Calculated properties

DFT (PBEsol) gives trigonal cadmium mercury zinc sulfide CdHgZn$_{6}$S$_{8}$ in P3m1, trigonal (shear strain of +4.5% between the [11$\bar{2}$0] and [1$\bar{1}$00] directions) a ⟨d$_{NN}$⟩ of 2.350 Å, a minimum first-shell distance around Cd of 2.469 Å and a maximum first-shell bond length around cadmium of 2.493 Å. DFT (PBEsol) gives hexagonal MoIr intermetallic in P$\bar{6}$m2, hexagonal a D(E) averaged from about 0.2 eV below to about 0.2 eV above E$_{F}$ of 0.763 states/eV per atom, an average v$_{F}$ of 5.861 10⁵ m/s and an energy per atom referenced to the P$\bar{3}$m1 structure of -317.4 meV/atom. HSE06 hybrid DFT gives wurtzite BeSe in P63mc a calculated bandgap of 4.16 eV. In experiments on BeSe (adamantine, F-43m), the band gap is 4.3 eV (300 K). DFT (PBEsol) predicts that triclinic CoAg$_{4}$ intermetallic in P$\bar{1}$, triclinic has a V/N of 15.5 Å^3/atom. SevenNet-0 (machine-learned potential) gives orthorhombic ordered Ga$_{0.8}$Al$_{0.2}$As in Imm2, orthorhombic a V/N of 23.7 Å^3/atom. vdW-DF gives orthorhombic tin oxide SnO in Pmn2$_{1}$, orthorhombic an enthalpy of formation of -1.36 eV/atom. Experiment gives SnO (P4/nmm) a formation enthalpy of -285.8 kJ/mol (298 K, Barin thermochemical tables). revPBE predicts that In2Si2O7 in C2/m has a calculated bandgap of 2.81 eV. r2SCAN meta-GGA gives RuAu4 in R-3m (+0.75% biaxial strain in the (0001) plane) a calculated bandgap of 0.00 eV. DFT (PBE) gives O3-NaCoO$_{2}$ (under an applied pressure of 15 GPa) a lowest zone-center optical phonon frequency (negative if imaginary) of 238.7 cm^-1. HSEsol gives Na2Br3 in R-3c a calculated bandgap of 0.00 eV. DFT (PBE) predicts that monoclinic magnesium cadmium zinc sulfide Mg$_{3}$Cd$_{3}$Zn$_{2}$S$_{8}$ in C2/m, monoclinic (under an applied pressure of 6 GPa) has an orientationally averaged effective hole mass (harmonic average) of 0.521 m₀. DFT (PBEsol) gives monoclinic ordered Sn$_{0.2}$Si$_{0.8}$ in C2, monoclinic a V/N of 22.4 Å^3/atom. BLYP+D3 predicts that Ga3AsSb2 in P3m1 has a V/N of 28.7 Å^3/atom. r2SCAN meta-GGA gives orthorhombic Y$_{3}$GeN$_{3}$O$_{2}$ in Fmm2, orthorhombic (biaxial ε$_{∥}$ = +1.5%, (001) plane) a maximum first-shell bond length around yttrium of 2.816 Å and an ε$_{⊥}$ (normal to the (001) plane) of -0.919 %. DFT (PBEsol) gives orthorhombic silver gold sulfide AgAuS in Fddd, orthorhombic a maximum first-shell bond length around sulfur of 2.307 Å. optB88-vdW gives GaAlSeS in P3m1 an orientationally averaged effective hole mass (harmonic average) of 0.400 m₀. SevenNet-l3i5 (machine-learned potential) gives cubic TaRu$_{2}$Ag intermetallic in Fm$\bar{3}$m, cubic an enthalpy of formation of 0.01 eV/atom. r2SCAN meta-GGA predicts that K2VF7 in Pmmn has a net magnetization of 0.00 μ_B/atom. rSCAN gives rhombohedral LaSbFe$_{2}$O$_{6}$ in R3, rhombohedral a net magnetization of 0.68 μ_B/atom. rSCAN gives westerveldite (FeAs) (remark: doubtful: it includes the strain energy of another functional's geometry) an enthalpy of formation of -0.11 eV/atom. As measured, FeAs (Pnma) has a formation enthalpy of -43.51 kJ/mol (westerveldite, 298.15 K). PBE0 predicts that CuPt-ordered Ga2PAs in R3m has a calculated minimum direct band gap of 2.289 eV. When GaP0.5As0.5 (alloy, F-43m) is measured, the smallest direct gap is 2.04 eV (polycrystal, 1e+17 carriers per cm³, 300 K, electroreflectance). r2SCAN meta-GGA gives orthorhombic MgAg$_{2}$ intermetallic in Immm, orthorhombic (under uniaxial strain of -2.25% in the [001] direction, other dimensions fixed) (remark: without LO-TO splitting) a highest-frequency Γ mode without LO–TO splitting of 235 cm^-1. DFT-LDA predicts that TiZr2NbSi4 in Pmm2 has a D(E) averaged from about 0.2 eV below to about 0.2 eV above E$_{F}$ of 0.571 states/eV per atom. DFT (PBEsol) gives La2WO6 in P212121 a V/N of 14.6 Å^3/atom. Experimentally, La2WO6 (Pmn21) has a volume of 15.04 Å³/atom (298 K, diffraction).